Calculated properties

| Crystal | Symmetry | System | measured | Theory | Calculated direct gap E_g,dir [eV] |
|---|---|---|---|---|---|
| 2H-carborundum | P6_3mc, #186 | - | SiC (3C, F-43m): smallest direct gap = 6.0 eV (298 K) | DFT-LDA | 3.987 |
| PbCd4S5 | C2/m, #12 | - | - | r2SCAN meta-GGA | 1.955 |
| Ga5AlAs6 | P3m1, #156 | (0001)-plane biaxial strain: +1.2% | - | HSE06@PBE | 1.119 |
| Ga2InP2As | Imm2 | - | - | PBE0@PBE | 2.170 |
| W2MoO9 | Cmmm, #65 | - | - | DFT (PBEsol) | 0.967 |
| CdPbTe2 | P3m1, #156 | - | - | DFT-LDA | 1.225 |
| CsAgO | I4/mmm, #139 | initialized in the I-4m2 phase | - | B3LYP | 3.182 |
| Na3AlP2 | C2/c, #15 | - | - | HSE06@PBE | 2.342 |
| Cd2SnZnO4 | Amm2, #38 | pressurized to 8 GPa | - | DFT-LDA | 1.774 |
| titanium orthosilicate (TiSiO4) | F-43m, #216 | - | - | r2SCAN meta-GGA | 4.785 |
| AlH3 | Pnnm | +2% uniaxial strain along [100], other dimensions held | unstrained AlH3 (R-3c): optical gap = 3.72 eV (powder, UV-vis diffuse reflectance absorption edge) | HSE06@PBE | 4.387 |
| SiGe | P3m1 | +2% uniaxial strain along [0001], other dimensions held | - | GFN1-xTB (tight binding) | 0.600 |
| Cd2MgS3 | P3m1, #156 | - | - | GW (G₀W₀@PBE) | 2.599 |
| MgZn5S6 | Cm, #8 | - | - | rSCAN | 2.739 |
| lanthanum yttriate (LaYO3) | P3m1, #156 | (10-10)-plane biaxial strain: -1% | - | HSE06@PBE | 6.194 |
| Sc2InAl2N5 | R3m, #160 | - | - | B3LYP | 3.328 |
| fluorite-type strontium dichloride | - | (001)-plane biaxial strain: -2% | unstrained SrCl2 (Fm-3m): band gap = 7.5 eV (Cl K and L2) | HSE06+D3(BJ)-ATM | 6.704 |
| BaSrCa2Ti4O12 | I4/mmm, #139 | (001)-plane biaxial strain: +2% | - | PBE0+D3(BJ)-ATM | 4.011 |
| ordered GaP0.75As0.25 | Amm2, #38 | - | - | optB88-vdW | 0.972 |
| lithium hexafluorophosphate (LiPF6) | R-3, #148 | (0001)-plane biaxial strain: +2% | - | HSE06@PBE | 9.979 |
| YScIn2Al2N6 | P3m1, #156 | - | - | HSE06 hybrid DFT | 3.115 |
| Mg2SnSiO6 | R3, #146 | +3.6% [0001] uniaxial strain | - | PBE+D3(BJ) | 3.586 |
| AlInGa4P4As2 | Cm, #8 | biaxially strained by +2% in the (100) plane, cell otherwise fixed | - | HSE06 hybrid DFT | 1.764 |
| chlorargyrite (silver(I) chloride) | - | under +4.5% shear between [001] and [110] | unstrained AgCl (Fm-3m): smallest direct gap = 5.15 eV | PBE+D3 | 3.019 |